Computed values

Calculations on Ga5As3Se3 in Pmm2, orthorhombic (at 300 K) with r2SCAN+rVV10 yield a median mean free path of heat carriers of 88 nm, a median group velocity of heat-carrying phonons of 2.0 km/s and a median phonon lifetime (heat-carrying modes) of 42 ps.
Calculations on Ta2Te3 in C2/m, monoclinic (at 300 K) with r2SCAN+rVV10 yield a median group speed of heat-carrying modes in the direction of poorest heat conduction of 1.2 km/s and a median relaxation time of heat-carrying phonons along the lowest-κ direction of 77 ps.
Calculations on BaLaBiNiO6 in P1, triclinic with r2SCAN+U and HSE06 (remark: signs depend on the cell's orientation) yield an e11 of -0.66 C m⁻², an e12 of -0.06 C m⁻², an e13 of -0.33 C m⁻², an e14 of 0.01 C m⁻², an e15 of -0.06 C m⁻² and an e16 of 0.18 C m⁻².
With DFT-r2SCAN, we obtain for SrCuScS3 in Cmcm, orthorhombic (at 300 K) a 3rd-order/2nd-order force ratio in percent for thermal displacements with classical statistics of 21, a % of heat-carrying phonon scattering from 4ph processes of 11 and a Wigner coherence term as a percentage of total κ_L of 7.
With r2SCAN+rVV10, we obtain for Cd3TeSe2 in Fdd2, orthorhombic (at 300 K) an upper cut-off frequency enclosing 50% of the integrated spectral thermal conductivity κ(ω) of 21 cm-1 and an upper cut-off frequency enclosing 90% of the integrated spectral thermal conductivity κ(ω) of 61 cm-1.
Calculations on conduction-band electrons in Al5C3N in P6_3mc, hexagonal with r2SCAN+SOC (remark: The undoped crystal's own electrons and holes change the coefficient by 10 μV/K or more up to 10¹⁸ per cm³ at 900 K, and the second set's often at heavier doping and lower temperature too. Those values hang on the gap, and on giving electrons and holes the same relaxation time. r2SCAN usually makes a gap too narrow. HSE06 gives these bands a gap of 1.62 eV) yield a thermoelectric power at 600 K and a carrier density of 1e+18 cm⁻³ of -578 μV/K, a thermoelectric power at 600 K and a carrier density of 1e+19 cm⁻³ of -381 μV/K, a thermoelectric power at 600 K and a carrier density of 1e+20 cm⁻³ of -195 μV/K and a thermoelectric power at 600 K and a carrier density of 1e+21 cm⁻³ of -52 μV/K.
Calculations on Nb6RuIn in Pm-3 with DFT-r2SCAN yield a TCR at 300 K of 0.37 % per K, an electrical resistivity at 77 K of 8.4 μΩ·cm, a 8 nm wire resistivity at 300 K along the best of three axes of 73 μΩ·cm, an electronic mean free path λ at T = 300 K weighted by contribution to the current of 2.7 nm, a Drude lifetime τ_D at T = 300 K of 6.8 fs and a κ_el at 300 K from the Wiedemann–Franz relation of 13 W m⁻¹ K⁻¹.
Calculations on ZrTe5 (zirconium pentatelluride) in Cmcm, orthorhombic (at 300 K) with r2SCAN+rVV10 yield a lattice heat conductivity of 2.1 W m⁻¹ K⁻¹, an isotopically pure lattice thermal conductivity of 2.1 W m⁻¹ K⁻¹, a phonon thermal conductivity for a grain size of 100 nm of 1.6 W m⁻¹ K⁻¹, a phononic thermal diffusivity of 1.8 mm²/s, a volumetric specific heat at constant volume of 1.19 MJ/(m³ K) and a heat-capacity-weighted phonon–phonon linewidth in per cent of frequency of 2.1. In the lab, it shows a thermal conductivity of 2.2 W/(m K) (polycrystal, 295 K, PPMS).
With r2SCAN+SOC, we obtain for electrons in RbYTe2 in P63/mmc a thermoelectric power at 300 K and a carrier density of 1e+18 cm⁻³ of -534 μV/K, a thermoelectric power at 300 K and a carrier density of 1e+19 cm⁻³ of -338 μV/K, a thermoelectric power at 300 K and a carrier density of 1e+20 cm⁻³ of -155 μV/K and a thermoelectric power at 300 K and a carrier density of 1e+21 cm⁻³ of -45 μV/K.
Calculations on Zr2InN in P63/mmc with DFT-r2SCAN yield a plasma frequency along the a axis of 3.8 eV and an ω_p (E ∥ c) of 3.6 eV.
With r2SCAN and r2SCAN+rVV10, we obtain for In4AsP3 in Amm2 (remark: signs depend on the cell's orientation) a 42 component of the linear electro-optic tensor r of -2.66 pm/V, a 23 component of the linear electro-optic tensor r of -2.65 pm/V, a 51 component of the linear electro-optic tensor r of 2.61 pm/V, a 13 component of the linear electro-optic tensor r of 2.59 pm/V and a 33 component of the linear electro-optic tensor r of -0.09 pm/V.
With DFT-r2SCAN, we obtain for Ca2MnAlSe5 in Cmc21 a vibrational free energy at 50 K of 28 meV per atom, a vibrational free energy at 100 K of 23 meV per atom, a vibrational free energy at 200 K of 2 meV per atom, a vibrational free energy at 298 K of -31 meV per atom, a vibrational free energy at 600 K of -175 meV per atom and a vibrational free energy at 1000 K of -424 meV per atom.